First-principles data

RuRh₄Pd₂ intermetallic (space group R-3m) / DFT (PBEsol) / shear modulus 127 GPa / Young's modulus 331 GPa
tantalum nickel platinum telluride (TaNi₄PtTe₂) (space group I4/mmm) / DFT (r2SCAN) / volume 17.8 Å³ per atom
Cu₁₆InB₁₅S₃₂ (space group P-4) / B3LYP / energy of formation -0.43 eV per atom
Sr₂Pt₂In intermetallic (space group C2/c) / r²SCAN+rVV10 / density 9.12 g/cm³ / energy above competing phases -37 meV/atom / cohesive energy 4.65 eV/atom / states at Fermi level 0.34 per eV per atom
gold aluminum silicide (Au₂Al₃Si) (space group Pn-3m) / DFT (r2SCAN) / energy of formation -0.30 eV per atom
full-Heusler Co₂FeAl / DFT (r2SCAN) / energy of formation -0.39 eV per atom [observed: Co2FeAl (alloy, Pm-3m): formation enthalpy -90 kJ/mol (298 K, high-temperature direct synthesis calorimetry)]
Ca6SnO8 (space group Cmmm) / hybrid DFT (HSE06) / energy of formation -2.71 eV per atom
cobalt nickel germanide (Co₂NiGe₃) (space group P2₁2₁2₁) / DFT (r2SCAN) / energy of formation -0.04 eV per atom
Li₄Sr₃Si₂N₆ (space group Cm) / DFT (r2SCAN) / bulk modulus 75 GPa
Ir₂AsP₃ (space group P2₁), (1 0 0) facet / r²SCAN+rVV10 / ionization potential 5.44 eV
Ti3Au4N2 (space group P-3m1) / DFT (r2SCAN) / energy of formation -0.99 eV per atom
Ta₃Os intermetallic (space group Pm-3n) / DFT (r2SCAN) / density 17.94 g/cm³ / energy above competing phases -68 meV/atom / cohesive energy 8.37 eV/atom / states at Fermi level 0.60 per eV per atom
Mg₃N₆Te₂ (space group C2/m) / HSE06 with spin-orbit coupling / excess of the least direct gap over the band gap by HSE06 with spin-orbit coupling 0.15 eV / narrowing of HSE06's band gap by spin-orbit coupling -0.01 eV
CuPdO2 (space group Pmmm) / DFT (r2SCAN) / largest atomic moment 0.51 μB / magnetisation 0.00 T / size of the spin polarisation at Fermi level 0.00 % / lead of parallel spins over the best other order -32 meV per magnetic atom
UO₂(SeO₄) (uranyl selenate) (space group P2₁/c) / r²SCAN+D4 / bulk modulus 27 GPa
Nb₂NSe₂ (space group R-3m) / r²SCAN+rVV10 / barrier to sliding 2.54 meV/Å² / barrier to sliding, at the harder gap if there are two 2.54 meV/Å²
cesium nickel aluminum silicide (Cs₂NiAl₄Si₂) (space group I4/mmm) / DFT (PBEsol) / energy of formation -0.21 eV per atom
Sc₃ON₂ (space group Immm) / DFT (r2SCAN) / energy of formation -2.60 eV per atom
half-Heusler LiInSn, interstitial hydrogen atom (Hᵢ) / DFT (r2SCAN) / change of the cell's net moment with one H atom added 0.00 μB
chromium rhodium oxide (CrRhO₃) (space group R-3) / r²SCANh / volume 10.1 Å³ per atom
Fe₂PdAu intermetallic (space group P4mm) / DFT (r2SCAN) / density 12.05 g/cm³ / cohesive energy 4.26 eV/atom / states at Fermi level 0.792 per eV per atom
RhPd3ZnIn3 (space group R-3m), (11-23) surface / DFT (r2SCAN) / surface energy 1.08 J/m²
Sr₈Zn₄Ta₃SbO₂₀F₄ (space group P-1) / r²SCAN+rVV10 / density 6.62 g/cm³ / energy above competing phases 35 meV/atom / cohesive energy 5.74 eV/atom
MnN (manganese mononitride) (space group P4/mmm) / DFT (r2SCAN) / volume 9.4 Å³ per atom
manganese nickel zinc nitride (MnNi₈Zn₃N₃) (space group Pmmm) / DFT (r2SCAN) / energy of formation -0.20 eV per atom
NiAl₃ (nickel trialuminide) (space group C2/m), (1 1 0) facet, no spin / DFT (r2SCAN) / work function 4.35 eV
La₁₂W₄O₂₅Cl₁₀ (space group P1), (0 1 0) facet / r²SCAN+rVV10 / surface energy 0.66 J/m²
HfZrI8 (space group P2) / DFT (r2SCAN) / density 4.83 g/cm³ / energy above competing phases 1 meV/atom / cohesive energy 3.28 eV/atom
RhPt2As4P2 (space group Pbca), slab: large / DFT (r2SCAN) / adsorption energy of H less that of S by r2SCAN -0.39 eV
AgSO₄ (silver(II) sulfate) (space group Pnma) / DFT (r2SCAN) / net moment 0.00 μB per atom
Y₃ZrTiSn₃ intermetallic (space group P-6c2) / DFT (r2SCAN) / bulk modulus 77 GPa
Ga₅GeBiAs₃ (space group Cm) / DFT (r2SCAN) / bulk modulus 61 GPa